At the DFT (PBE) level, a thin film exposing the (110) face of Ge1 Si1 W1 (~9 Å thick) shows a work function of 4.4 eV.

At the PW91 level, the (100) surface of FeB-type TiSi in Pnma (6.5 Å film) shows a work function of 2.9 eV.

At the DFT (PBE) level, the cubic Ag1 Na1 O1 (1 1 0) surface in F-43m (7.9 Å thin film) shows a work function of 3.2 eV.

According to DFT (PBEsol), the monoclinic Ge1 Si3 Ti1 Zr1 (1 0 0) surface in C2 (6.5 Å thin film) has a work function of 4.1 eV.

At the r2SCAN meta-GGA level, the hexagonal N4 Nb3 V1 (11-20) surface in P-6m2 (5.8 Å thin film) shows a work function of 3.9 eV.

At the DFT (PBEsol) level, the cubic Cl6 Tl2 W1 (1 1 1) surface in Fm-3m (17.4 Å thin film) shows a work function of 4.5 eV.

At the PBE+D3(BJ) level, an isolated sheet of monoclinic Nb1 S1 Se1 in Pm (2 monolayers) shows a work function of 5.8 eV.

According to DFT (PBE), the trigonal Au1 Mg3 (0001) surface in P-3c1 (8.6 Å thin film) has a work function of 3.3 eV.

At the PW91 level, the monoclinic Ag2 Cu1 Sn1 (1 0 0) surface in P21/m (14.6 Å thin film) shows a work function of 4.3 eV.

At the DFT (PBE) level, the α-NaHg (0 0 1) surface (8.0 Å thin film) shows a work function of 3.0 eV.

At the DFT-LDA level, the (11-20) surface of CoNiSi4 in R-3m (3.8 Å film) shows a work function of 4.8 eV.

According to RPBE, the orthorhombic Au1 Co1 Ge1 Si1 (1 0 0) surface in Pmn21 (7.1 Å thin film) has a work function of 4.4 eV.

At the r2SCAN meta-GGA level, a (100) film of MnFeB2 (about 7 Å thick (on the ordered crystal's own axes), with Ru for the outermost Fe) shows a work function of 4.8 eV.

At the r2SCAN meta-GGA level, a neutral Te vacancy (VTe) (4-fold site) in a sheet of lanthanum tritelluride (cell size N_atoms = 32) (remark: doubtful) shows a work function of 5.6 eV.

According to DFT (PBEsol), the (111) surface of Cr in Im-3m (5.7 Å film) (remark: doubtful) has a work function of 4.1 eV. Experimentally, Cr (Im-3m) has a work function of 4.5 eV.

According to DFT (PBE), the (11-20) surface of Nb2C in P-3m1 (7.8 Å film) has a work function of 3.4 eV.

At the DFT (PBEsol) level, the L12 LiAl3 (1 1 1) surface (6.9 Å thin film) shows a work function of 4.1 eV.

According to PW91, a thin film exposing the (11-20) face of nickel arsenide (~7 Å thick) has a work function of 4.7 eV.

According to AM05, the δ′-niobium nitride (10-10) surface in P63/mmc (10.3 Å thin film) has a work function of 3.7 eV. Experimentally, NbN (phase not stated) has a work function of 3.92 eV.

At the DFT (PBE) level, the (11-20) surface of PbGe in R-3m (5.1 Å film) shows a work function of 3.9 eV.

At the DFT (PBE) level, I at the S position (IS) in a sheet of Ge4 S1 Se3 (1 out of 4) shows a work function of 4.1 eV.

At the DFT (PBE) level, the (100) surface of WIrO4 in Cmmm (9.8 Å film) shows a work function of 5.4 eV.

According to AM05, the cubic V1 Zn3 (1 1 1) surface in Pm-3m (8.7 Å thin film) has a work function of 3.7 eV.

At the DFT-LDA level, the alpha-tin (1 1 1) surface in Fd-3m (H-terminated 15.1 Å slab) shows a work function of 4.7 eV.